DFT results

| formula | symmetry | system | functional | remark | result | lab value |
|---|---|---|---|---|---|---|
| Sc2InB3N6 | Amm2 | - | DFT-PBE | - | mean atomic volume 11.0 Å³/atom | - |
| BCo2Fe4Mo6 | Fd-3m, No. 227 | - | DFT-PBE | - | mean atomic volume 12.5 Å³/atom | - |
| montroydite (HgO) | Pnma | +1.5% shear strain between [001] and [100] | PBE+D3(BJ) | without LO-TO splitting | ω_max(Γ) 559 cm^-1 | - |
| In5AlAs6 | P3m1 | - | HSE06+D3(BJ) | - | theoretical energy band gap 0.43 eV | - |
| TiNiCuGa | P4mm | - | MACE-MPA-0 (machine-learned potential) | - | softest optical mode frequency at q = 0 (negative if unstable) 121.5 cm^-1 | - |
| RbBSe3 | P21/c | +0.8% biaxial strain in the (100) plane | DFT-r2SCAN | - | d_max from Se to its first coordination shell 2.087 Å; strain perpendicular to the (100) plane -0.515 % | - |
| TaZr | Pm-3m, No. 221 | - | PET-OMat-S (machine-learned potential) | - | mean atomic volume 20.4 Å³/atom | - |
| AlInN5Sc3 | R3m, No. 160 | +2% (0001) biaxial strain | DFT-PBEsol | - | strain perpendicular to the (0001) plane -0.905 % | - |
| NbO5Ta | Pm, No. 6 | +2% [001] uniaxial strain, lateral dimensions fixed | DFT (LDA) | doubtful | hole conductivity effective mass (directional harmonic mean) 2.027 m_0 | - |
| Ni6Pd | Immm, No. 71 | -0.8% (010) biaxial strain | revPBE | - | density of states within about 0.2 eV of the Fermi energy 1.584 states/eV per atom; electron spin polarization in an energy window around EF -80.55 %; maximum local spin moment 0.691 μ_B | - |
| GeO6Si2 | C222, No. 21 | -0.8% (001) biaxial strain | DFT-PBE | - | mean in-plane normal stress in the tension-positive convention -0.783 GPa | - |
| ordered K0.75Na0.25Pb2 | P3m1, No. 156 | - | PET-OMat-S (machine-learned potential) | without LO-TO splitting | ω_max(Γ) 104 cm^-1 | - |
| BiKLa | I4/mmm, No. 139 | - | PBE+D4 | - | ΔEf -0.46 eV/atom | - |
| B2NP | P3m1, No. 156 | - | GFN1-xTB (tight binding) | - | hole conductivity effective mass (directional harmonic mean) 0.366 m_0; GH 174.3 GPa; E_VRH 412.7 GPa; elastic constant C11 435.3 GPa; elastic constant C12 85.16 GPa | - |
| face-centered cubic cobalt metal | - | +0.5% strain applied along the [111] axis | WC | - | magnetic moment per atom 1.67 μB per atom | unstrained Co (fcc, Fm-3m): saturation moment per atom = 1.7 μB (approximate value) |
| As2LaRh2 | P4/nmm, No. 129 | +0.75% (001) biaxial strain | DFT (LDA) | - | theoretical energy band gap 0.00 eV | unstrained As2LaRh2 (tetragonal CaBe2Ge2-type, P4/nmm): band gap = 0 eV (metallic, no gap) |
| FeB-type titanium monosilicide | - | - | DFT-PBEsol | - | unit-cell parameter a 6.452 Å; lattice constant b 3.622 Å; length of lattice vector c 4.964 Å; density 4.349 g/cm^3; average nearest-neighbor distance ⟨dNN⟩ 2.468 Å; shortest Si–X distance (X in the first shell) 2.391 Å | a = 6.55, b = 3.64, c = 4.99 Å (published cell of synthetic TiSi, on the paper's own axes), density = 4.21 g/cm³ (X-ray) |
| HfV | P-6m2, No. 187 | - | AM05 | doubtful: it includes the strain energy of another functional's geometry | ΔEf 0.40 eV/atom | - |
| chromous fluoride (CrF2) | P21/c, No. 14 | - | PBE+D3(BJ) | - | maximum local spin moment 3.057 μ_B | ordered moment = 3.96 μB (distorted rutile, for Cr) |
| ordered In0.5Ga1.5O3 | R3, No. 146 | -1.2% strain applied along the [0001] axis | PET-OMAD-S (machine-learned potential) | - | mean atomic volume 10.4 Å³/atom | - |
| ordered Zr0.75Ti0.25O2 | Amm2, No. 38 | pressure: 8 GPa | DFT-r2SCAN | doubtful | effective mass of electrons 1.37 m_0 | - |
| Ge3Sn | P-4m2 | - | PW91 | doubtful | density of states within about 0.2 eV of the Fermi energy 0.065 states/eV per atom | - |
| trilithium arsenide (Li3As) | P63/mmc, No. 194 | in the Li3P lattice | DFT-PBEsol | - | elastic constant C33 119.8 GPa; elastic constant C44 25.25 GPa | - |
| BiK2NbO6 | Pmm2, No. 25 | - | DFT-r2SCAN | - | density of states within about 0.2 eV of the Fermi energy 0.209 states/eV per atom | - |